Calculated properties

* Na3TaNb2O6 (space group P63/mmc): r2SCAN meta-GGA average volume per atom 10.9 Å^3/atom
* tantalum telluride Ta₃Te₄ (space group No. 176): r²SCAN+rVV10 rigidity modulus 44 GPa, tensile modulus 110 GPa
* InGa2As3 (space group I-4m2), temperature: 300: r²SCAN+rVV10 phonon thermal conductivity κ_ph in the direction where it is highest, from the Boltzmann equation with r2SCAN at room temperature 22.53 W/m-K, isotope-pure κ_ph at room temperature, averaged over directions (BTE, r2SCAN) 20.18 W/m-K, fractional four-phonon contribution to the inverse lifetime of heat-carrying phonons at room temperature from Boltzmann transport theory at the r2SCAN level 11.2 %, phonon mean free path at 50% cumulative lattice thermal conductivity at room temperature (BTE, r2SCAN) 187.5 nm, lattice thermal conductivity along the a axis at room temperature from the Boltzmann transport equation with r2SCAN 22.53 W/m-K, b-axis lattice thermal conductivity at room temperature from the Boltzmann transport equation with r2SCAN 22.53 W/m-K
* intermetallic CsAu (space group No. 225), (1 0 0)-oriented surface: r²SCAN+rVV10 VBM depth below vacuum 4.63 eV; vs experiment: CsAu (Pm-3m): ionisation energy = 4 eV (photoemission threshold)
* potassium gallium antimonide KGaSb₄ (space group No. 62), temperature: 300: r²SCAN+rVV10 phonon thermal conductivity κ_ph in the direction where it is highest, from the Boltzmann equation with r2SCAN at room temperature 3.46 W/m-K, isotope-pure κ_ph at room temperature, averaged over directions (BTE, r2SCAN) 1.65 W/m-K, fractional four-phonon contribution to the inverse lifetime of heat-carrying phonons at room temperature from Boltzmann transport theory at the r2SCAN level 11.1 %, phonon mean free path at 50% cumulative lattice thermal conductivity at room temperature (BTE, r2SCAN) 18.0 nm, lattice thermal conductivity along the a axis at room temperature from the Boltzmann transport equation with r2SCAN 0.75 W/m-K, b-axis lattice thermal conductivity at room temperature from the Boltzmann transport equation with r2SCAN 3.46 W/m-K
* Ag₂GeTe₃ (space group No. 9), (1 1 -1)-oriented surface: r²SCAN+rVV10 surface formation energy 0.40 J m⁻²
* Ge₃Te₂Se (space group No. 156), temperature: 900, bands: hse06, carriers: electrons, doping: 19: r²SCAN's bands fitted to HSE06's (with spin-orbit coupling) input bandgap (HSE06+SOC) 0.57 eV
* BeCr2O4 (space group Fd-3m): r²SCAN+U enthalpy of formation -2.52 eV/atom
* yttrium aluminum boride YAlB₄ (space group No. 65), (1 3 1)-oriented surface: r2SCAN meta-GGA E_vac − E_F 4.00 eV
* AgInGa₂As₂S₂ (space group No. 26): HSE06 hybrid DFT theoretical smallest direct gap 1.25 eV, theoretical band gap in the presence of spin-orbit coupling 1.21 eV, density ρ 5.02 g/cm^3, ΔE vs. competing phases 18 meV per atom
* Y₂ThGe₄Si₈O₄ (space group No. 166): r2SCAN meta-GGA magnetization M 0.00 Bohr magnetons per atom
* intermetallic RhBi₂ (space group No. 2): r²SCAN+D4 average volume per atom 25.6 Å^3/atom; vs experiment: RhBi2 (P21/c): volume = 24.14 Å³/atom (diffraction)
* Ba2GeSb4S10 (space group P42/mbc): HSE06 hybrid DFT smallest vertical energy difference, up to 5 eV, between the electron band and the next band near the conduction band edge in HSE06 0.33 eV
* SbAs (space group No. 186): r2SCAN meta-GGA rigidity modulus 14 GPa, tensile modulus 35 GPa
* scandium aluminum nitride Sc₄AlN₄ (space group No. 139): DFT (PBEsol) average volume per atom 11.7 Å^3/atom
* intermetallic Ta₂WRe (space group No. 65), (1 1 2)-oriented surface: r2SCAN meta-GGA surface formation energy 3.16 J m⁻²
* Zn₂GaGeI₃ (space group No. 25): r2SCAN meta-GGA electron effective mass in the lightest direction 0.17 m0, heaviest principal electron mass 0.30 m0, electron density-of-states effective mass 0.20 m0, energy separation to the next conduction band at the CBM 0.94 eV, minimum CB to CB+1 separation ΔE_min around the CBM 0.82 eV, abs(E_c↑ − E_c↓) 0.00 eV
* K2NpO4 (space group I4/mmm): harmonic phonons (r²SCAN+U, with PBEsol+U's Born charges) r2SCAN+U frequency of the lowest zone-center optical mode (imaginary reported as negative) 105 cm⁻¹, max. phonon frequency at q = 0 (r2SCAN+U, without NAC) 677 cm⁻¹, min ω_ph(q) over cell-doubling q (r2SCAN+U, < 0 if imaginary) 29 cm⁻¹, frequency of the most unstable phonon mode from r²SCAN+U (negative, or 0 if all modes are stable) 0 cm⁻¹, highest lattice vibrational frequency from r2SCAN with a Hubbard U correction 780 cm⁻¹, mean phonon wavenumber at the r²SCAN+U level 257 cm⁻¹
* scandium molybdenum carbide Sc₂MoC₃ (space group No. 164): r2SCAN meta-GGA density ρ 5.31 g/cm^3, ΔE vs. competing phases 145 meV per atom, cohesive energy E_c 6.48 eV/atom, N(E_F) 0.38 per eV per atom
* HgCdSi2As4 (space group I-4): r2SCAN meta-GGA magnetization M 0.00 Bohr magnetons per atom
* NbMoZn4Ga2 (space group P4/mmm), (112) surface: r2SCAN meta-GGA E_vac − E_F 4.66 eV
* copper tantalum oxide Cu₃Ta₇O₁₉ (space group No. 193): r²SCAN+U rigidity modulus 81 GPa, tensile modulus 213 GPa
* cesium tin oxide Cs₂SnO₃ (space group No. 12): r2SCAN meta-GGA clamped-ion permittivity ε_∞ computed with the r2SCAN functional 2.98
* intermetallic Ba₂YGa (space group No. 63): r2SCAN meta-GGA density ρ 4.04 g/cm^3, cohesive energy E_c 3.07 eV/atom, N(E_F) 0.44 per eV per atom
* intermetallic MgBe₃ (space group No. 221): DFT (PBEsol) rigidity modulus 49 GPa, tensile modulus 123 GPa
* cesium calcium indium sulfide CsCaInS₃ (space group No. 15): vdW-DF3-opt2 enthalpy of formation -1.33 eV/atom
* potassium vanadium oxide KVO₃ (space group No. 28), (0 2 1)-oriented surface: r2SCAN meta-GGA surface formation energy 0.33 J m⁻²
* SrAs₂O₆ (space group No. 162): HSE06 hybrid DFT theoretical energy gap 5.60 eV
* intermetallic ZrPd₆In (space group No. 225): r2SCAN meta-GGA average volume per atom 16.0 Å^3/atom
* lithium selenide Li₂Se₂ (space group No. 194): G0W0 from HSE06 with spin-orbit coupling signed inversion gap at the G0W0 level (negative when bands are inverted) 1.78 eV, energy margin of the topological classification (G0W0) 1.78 eV
* nickel silicide Ni₂Si (space group No. 62), (1 0 1)-oriented surface, no spin: r2SCAN meta-GGA E_vac − E_F 4.95 eV; vs experiment: Ni2Si (Pnma): work function = 4.79 eV (polycrystal)
* ZnAlAsSe (space group No. 160), temperature: 300: Boltzmann equation in r²SCAN+rVV10 mean phonon thermal conductivity κ_ph at room temperature calculated using r2SCAN with van der Waals corrections 19.3 W/m-K, lattice thermal conductivity along the least conductive direction at room temperature (BTE, r2SCAN) 17.13 W/m-K, r2SCAN Boltzmann-transport lattice thermal conductivity anisotropy (highest/lowest direction) at room temperature 1.19, mean relative phonon linewidth at room temperature (BTE, r2SCAN) 0.64 %, off-diagonal share of the lattice thermal conductivity at room temperature from r2SCAN Boltzmann transport 0.33 %